Calculated properties

Q: What does PET-MAD-S 1.6 (machine-learned potential) give for Cs2Pb2Cl3Br3 [P-4m2, tetragonal] (remark: without LO-TO splitting)?
A: The maximum zone-center phonon frequency (no LO-TO splitting) is 217 cm-1.

Task: estimate the SevenNet-l3i5 (machine-learned potential) result for Y2TiCoO6 [Fm-3m, cubic] (remark: without LO-TO splitting).
Answer: maximum zone-center phonon frequency (no LO-TO splitting) 741 cm-1

Task: estimate the SevenNet-l3i5 (machine-learned potential) result for SnZn3O4 [C2/m] (remark: without LO-TO splitting).
Answer: maximum zone-center phonon frequency (no LO-TO splitting) 447 cm-1

Task: estimate the MACE-MPA-0 (machine-learned potential) result for NaYZr2O6 [Amm2] (remark: without LO-TO splitting).
Answer: maximum zone-center phonon frequency (no LO-TO splitting) 790 cm-1

Q: What does SevenNet-0+D3(BJ) (machine-learned potential) give for Hf2ZrTiS8 [P2/m, monoclinic] (remark: without LO-TO splitting)?
A: The maximum zone-center phonon frequency (no LO-TO splitting) is 338 cm-1.

Task: estimate the PET-MAD-S 1.6 (machine-learned potential) result for MgPb2S2Se [Immm, orthorhombic] (remark: without LO-TO splitting).
Answer: maximum zone-center phonon frequency (no LO-TO splitting) 218 cm-1

Task: estimate the PBEsol result for an ultrathin sheet of GeSe (-1% in-plane biaxial strain) (remark: without LO-TO splitting).
Answer: maximum zone-center phonon frequency (no LO-TO splitting) 234 cm-1

Task: estimate the LDA result for alpha-As2Te3 [C2/m, monoclinic] (remark: without LO-TO splitting).
Answer: maximum zone-center phonon frequency (no LO-TO splitting) 194 cm-1
Measurements on As2Te3 (C2/m) find a highest zone-centre phonon of 200 cm⁻¹ (alpha, monoclinic, powder, 300 K, Raman spectroscopy).

Q: What does r2SCAN give for In2GaN2Sb [Imm2, orthorhombic] (remark: without LO-TO splitting)?
A: The maximum zone-center phonon frequency (no LO-TO splitting) is 540 cm-1.

Q: What does Stillinger-Weber (force field) give for Zn2CdTe3 [Cmc21, orthorhombic] (remark: without LO-TO splitting)?
A: The maximum zone-center phonon frequency (no LO-TO splitting) is 273 cm-1.

Q: What does LDA give for SnGeSi6 [R3m, rhombohedral] (pressure: 2 GPa) (remark: without LO-TO splitting)?
A: The maximum zone-center phonon frequency (no LO-TO splitting) is 499 cm-1.

Task: estimate the PET-OMAD-S (machine-learned potential) result for ZrNb2MoN4 [P-3m1, trigonal] (remark: without LO-TO splitting).
Answer: maximum zone-center phonon frequency (no LO-TO splitting) 564 cm-1

Task: estimate the PBE result for cubic perovskite CsCaF3 (applied [110]–[001] shear of +3.38%) (remark: without LO-TO splitting).
Answer: maximum zone-center phonon frequency (no LO-TO splitting) 327 cm-1

Q: What does PBE give for Ba2CaMoO6 [Fm-3m, cubic] (biaxial ε_∥ = +1.5%, (001) plane) (remark: without LO-TO splitting)?
A: The maximum zone-center phonon frequency (no LO-TO splitting) is 762 cm-1.
Experimentally, unstrained Ba2CaMoO6 (Fm-3m) has a highest zone-centre phonon of 802 cm⁻¹ (powder, Raman).

Task: estimate the PET-OMat-S (machine-learned potential) result for ScNiZn [Cmcm, orthorhombic] (remark: without LO-TO splitting).
Answer: maximum zone-center phonon frequency (no LO-TO splitting) 239 cm-1

Q: What does PET-MAD-S 1.6 (machine-learned potential) give for an ultrathin sheet of HfSiTe (remark: without LO-TO splitting)?
A: The maximum zone-center phonon frequency (no LO-TO splitting) is 320 cm-1.

Task: estimate the LDA result for PbSi7 [Amm2, orthorhombic] (remark: without LO-TO splitting).
Answer: maximum zone-center phonon frequency (no LO-TO splitting) 496 cm-1

Q: What does GFN1-xTB (tight binding) give for SnSi2Ge3 [I-4m2, tetragonal] (biaxial ε_∥ = +1.5%, (001) plane) (remark: without LO-TO splitting)?
A: The maximum zone-center phonon frequency (no LO-TO splitting) is 331 cm-1.

Q: What does PET-OMAD-S (machine-learned potential) give for Ge3Si [P-6m2, hexagonal] (uniaxial [0001] strain of -3%) (remark: without LO-TO splitting)?
A: The maximum zone-center phonon frequency (no LO-TO splitting) is 400 cm-1.

Q: What does PBEsol give for c-BP (remark: without LO-TO splitting)?
A: The maximum zone-center phonon frequency (no LO-TO splitting) is 810 cm-1.
When it is measured, the highest zone-centre phonon is 794 cm⁻¹ (zinc blende, 300 K, Raman scattering).

Q: What does optB88-vdW give for PtSiCSn [R3m, rhombohedral] (pressure: 16 GPa) (remark: without LO-TO splitting)?
A: The maximum zone-center phonon frequency (no LO-TO splitting) is 834 cm-1.

Q: What does r2SCAN give for antifluorite Mg2Si (remark: without LO-TO splitting)?
A: The maximum zone-center phonon frequency (no LO-TO splitting) is 286 cm-1.
Experiment gives Mg2Si (Fm-3m) a highest zone-centre phonon of 267 cm⁻¹ (at 300 K).

Task: estimate the rigid-ion Morse (force field) result for ZrSiO4 [F-43m, cubic] (biaxial ε_∥ = -1.5%, (110) plane) (remark: without LO-TO splitting).
Answer: maximum zone-center phonon frequency (no LO-TO splitting) 1093 cm-1
In experiments on unstrained ZrSiO4 (zircon, tetragonal, I41/amd), the highest zone-centre phonon is 1008 cm⁻¹ (Raman spectroscopy).

Q: What does PET-OMAD-S (machine-learned potential) give for Li3AsTe4 [I-42m, tetragonal] (remark: without LO-TO splitting)?
A: The maximum zone-center phonon frequency (no LO-TO splitting) is 389 cm-1.